First-principles data

Formula	Space group	Case	measured	Method	Remark	Result
hexagonal LaTa₃O₆ (lanthanum tantalum oxide)	P6₃22	temperature: 300	-	HSE06	-	lattice thermal conductivity along c at 300 K by the Boltzmann equation in HSE06 8.02 W/(m K)
rhombohedral PbSnTeSe	R3m	-	-	HSE06+D3	-	calculated least direct gap 0.24 eV; density 7.61 g/cm³; energy above competing phases 29 meV/atom
cubic ordered Sn₀.₅Ge₀.₅Se	P2₁3	-	-	r2SCANh	-	calculated least direct gap 1.69 eV; calculated band gap with spin-orbit coupling 1.65 eV; density 5.39 g/cm³; energy above competing phases 53 meV/atom
cubic YBi₃O₆ (yttrium bismuth oxide)	Ia3̄	-	-	r2SCAN with the gap of HSE06, with independent particles	-	film's extinction coefficient k at 193 nm 1.63; film's refractive index n at 193 nm 2.64
cubic La₄As₃ (lanthanum arsenide)	I4̄3d	(211) face, another cut	-	r2SCAN+rVV10	-	surface energy 1.12 J/m2
(101̄)-oriented monoclinic C₅H₈ON₂F₄ surface	C2/c	-	-	r2SCAN+rVV10	-	surface energy 0.17 J/m2
(111)-oriented orthorhombic intermetallic Cs₃Au₇ surface	Cmmm	-	-	r2SCAN+rVV10	-	surface energy 0.59 J/m2
tetragonal rhodium(IV) oxide	P4₂/mnm	-	-	PBEsol	-	bulk modulus 268 GPa
KLi2Ba3Ag2Po2Te6	Cmm2	-	-	r2SCAN+rVV10	-	least plasma energy over polarisations 0.04 eV; ratio of the second-greatest to the greatest of the three principal plasma energies 0.98; share of sunlight that a flat surface absorbs 51 %; transmittance of daylight through a film 10 nm thick 86 %; plasmonic quality −ε1/ε2 at 633 nm 0.00; reflectance at 633 nm 44 %
tetragonal CdZn₂As₂ (cadmium zinc arsenide)	P4₂/nmc	-	-	r2SCAN+rVV10	-	volume 21.8 Å³/atom
Ba3SiO	Pnma	-	thermal conductivity 1 W/(m K) (polycrystal, 87% dense, 300 K, less the electrons' part, laser flash)	Boltzmann equation in r2SCAN+rVV10	-	share of the lattice thermal conductivity that is tunnelling between modes at 300 K by the Boltzmann equation in r2SCAN 16.87 %; ratio of the lattice thermal conductivity in r2SCAN with dispersion forces at 300 K in the best direction to that in the worst 1.1; lattice thermal conductivity in r2SCAN with dispersion forces at 300 K in the worst direction 1.45 W/(m K); mean width of the phonons, as a share of their frequency, in r2SCAN with dispersion forces at 300 K 4.8 %; mean lattice thermal conductivity at 300 K by the Boltzmann equation in r2SCAN 1.51 W/(m K)
Cu2CdSiSe2S2	C2	-	-	a fit to the RPA's screening (on r2SCAN's bands)	-	inverse range of the screening 1.26 Å⁻¹
MgCdZnAsP	P3m1	-	-	r2SCAN+rVV10	-	magnetic moment 0.00 μB/atom
rhombohedral intermetallic LiNi₂Al₄	R3̄m	-	-	PBEsol	-	volume 13.4 Å³/atom
monoclinic Y₄ZrRu₂N (yttrium zirconium ruthenium nitride)	C2/c	-	-	r2SCAN	-	magnetic moment 0.00 μB/atom
Li4ZnGa2	R3m	-	-	r2SCAN, quasi-harmonic to first order	-	mean linear thermal expansion at 300 K by r2SCAN 29.7 10⁻⁶/K; mean Grüneisen parameter at 300 K by r2SCAN 1.47; thermal pressure coefficient at 300 K by r2SCAN 3.66 MPa/K
tetragonal intermetallic Sc₄MgTiOs₄	P4/m	-	-	PBEsol	-	magnetic moment 0.00 μB/atom
LiZr4N5	I4/m	-	-	r2SCAN	-	shear modulus 160 GPa; Young's modulus 391 GPa
Mg3BN3	P4/mmm	-	-	r2SCAN	-	bulk modulus 124 GPa
chalcopyrite LiInTe2	I-42d	-	density 4.87 g/cm³ (tetragonal)	r2SCAN+rVV10	-	density 4.79 g/cm³; energy above competing phases -31 meV/atom; cohesive energy 3.07 eV/atom
orthorhombic intermetallic LiScAu	Cmcm	-	-	BEEF-vdW	-	density 7.27 g/cm³; states at Fermi level 0.86 per eV per atom
β-cristobalite-type germanium(IV) oxide	I4̄2d	-	-	G0W0@r2SCAN	-	complexity factor of the holes by G0W0 4.6; hole mass by G0W0, in the lightest direction 4.26 mₑ; hole mass by G0W0, in the heaviest direction 5.37 mₑ; assured complexity factor of the holes by G0W0 2.1; assured density-of-states mass of the holes by G0W0 8.96 mₑ
ScHf2VMo2C6	R-3m	-	-	r2SCAN	-	formation energy -0.61 eV/atom
Nd2NiRh3Ge4	P-4m2	-	-	r2SCAN	4f moments left out	magnetic moment 0.00 μB/atom